Formula	Symmetry	Case	observed	Theory	Remark	Result
CoGe2Ir	Pmn21	+2% strain along [010], no Poisson relaxation	-	r²SCAN	-	density of states within about 0.2 eV of the Fermi level 0.696 states/eV per atom; energy relative to the unstrained cell 5.723 meV/atom; uniaxial stress, positive in tension 6.169 GPa
Al2C4MoTi5	P-3m1	-	-	MACE-MPA-0 (machine-learned potential)	-	bulk modulus 148 GPa
CsFH	C2/m	-	-	LDA+SOC	-	computed band gap 5.35 eV
Rh3Pd3Zn3InGa2	Cmm2	at 2 GPa	-	r²SCAN	-	lattice constant a 4.356 Å; lattice constant b 13.07 Å; lattice constant c 5.952 Å; density 10.57 g/cm³; mean distance to the nearest neighbour 2.586 Å; shortest distance from Ga to its first shell of neighbours 2.549 Å
Cd3Mg2Se2Te3	R3m	-	-	r²SCAN	without LO-TO splitting	highest zone-center phonon 305 cm⁻¹
Ca4MgO5	I4/m	-	-	LDA	doubtful	electron effective mass 0.61 electron masses
AlGaN2	Pmmn	8 GPa	-	PET-MAD-S 1.6 (machine-learned potential)	-	volume 8.5 Å³ per atom
MgO4Se	I-4	-	-	MS0	-	electron effective mass 0.68 electron masses
chalcopyrite As2SiZn	-	6 GPa	-	PBEsol	-	change in volume -6.591 %
Pt2S3Se3Ti	Cm	using the HfPt2S3Se3 cell parameters	-	LDA	-	computed band gap 0.44 eV
O7Si2Ti2	C2/m	-	-	TM	-	density of states within about 0.4 eV of the Fermi level 0.309 states/eV per atom; spin polarisation near the Fermi level 82.62 %; largest spin moment on one atom 0.849 μB
Mo	-	uniaxial strain ε = -3% along [001]	Mo (bcc, Im-3m): electron–phonon coupling constant = 0.41 (by McMillan's formula, Coulomb pseudopotential taken as 0.13); unstrained Mo (Im-3m): resistivity = 5.17 μΩ cm (273 K), resistivity = 5.03 μΩ cm (273 K, ideal part, residual resistivity excluded)	r²SCAN	-	resistivity from phonons at 300 K (in the basal plane) 5.402 μΩ cm; resistivity from phonons at 300 K (along c) 5.210 μΩ cm; electron-phonon coupling constant λ 0.429; electrons' mean free path at 300 K 13.01 nm
Ga2Se3	Pnma	-	Ga2Se3 (β, Cc): band gap = 1.96 eV (300 K, indirect, electroabsorption)	TASK	-	computed band gap 2.19 eV
BCo3Hf	Pm-3m	-	-	HISS	-	volume 10.8 Å³ per atom
Ca2EuIn3La3Zn3	Imm2	-	-	HSE12s	-	computed band gap 0.00 eV
Fe2Ga3Mn	Cmmm	-	-	r²SCAN	-	density of states within about 0.4 eV of the Fermi level 0.394 states/eV per atom; largest spin moment on one atom 3.337 μB
AlF5Mn	Immm	+2.4% biaxial strain parallel to (100), zero out-of-plane strain	-	PBEsol+DMFT	-	largest lasting moment of a d shell in the paramagnet 4.935 μB; largest instantaneous moment of a d shell 4.941 μB
Ca2LiNRh	P4/mmm	-	-	PET-OMat-S (machine-learned potential)	without LO-TO splitting	highest zone-center phonon 681 cm⁻¹
HfN	P63/mmc	-	HfN (Fm-3m): bulk modulus = 260 GPa	r²SCAN	-	bulk modulus 285 GPa
ZnAl2Se4	I-42m	-	ZnAl2Se4 (I-4): band gap = 3.52 eV (13 K, optical energy gap)	HSE06	-	computed smallest direct gap 3.065 eV
AlCl6Cs2Li	Fm-3m	+1.5% (111) biaxial strain	-	LDA	-	computed smallest direct gap 3.646 eV
RbLi2As	R3m	-	-	LDA	doubtful: the gap is so narrow that the bands may be crossed or inverted	computed band gap 0.02 eV
MgSb4Si2Sn	I-4	-	-	PBEsol	-	volume 29.2 Å³ per atom
B2FeMn2	Cmmm	-	-	r2SCAN+rVV10	-	volume 9.0 Å³ per atom
Mg2Mo3O8	P63mc	-	-	vdW-DF-cx	doubtful: it includes the strain energy of another functional's geometry	formation energy -2.35 eV per atom
NbTiGe2	P2/m	-	-	PBEsol	-	phonon-limited resistivity at 300 K 33.1 μΩ cm
CF2N2Sr2	P-3m1	+1% strain along [1-100], no Poisson relaxation	-	WC	-	computed band gap 3.81 eV
STe3Zn4	Amm2	-	-	LDA	without LO-TO splitting	highest zone-center phonon 279 cm⁻¹
BGaTi3	Pm-3m	-	-	HSE06	-	shear modulus (Hill average) 114.0 GPa; Young's modulus (Hill average) 271.1 GPa; elastic constant C11 355.3 GPa; elastic constant C12 40.13 GPa; elastic constant C44 91.60 GPa; Poisson's ratio (Hill average) 0.189
BaI4Sr	R-3m	-	-	HSE06	-	highest zone-centre vibration of the computed cell 92.67 cm⁻¹
CdF6Li2	Fm-3m	-	-	HSE06	-	lowest optical phonon at the zone centre (negative if imaginary) -238.2 cm⁻¹
O2Pb	I41/amd	+1.5% (100) biaxial strain	-	PET-MAD-S 1.6 (machine-learned potential)	-	lowest optical phonon at the zone centre (negative if imaginary) 86.62 cm⁻¹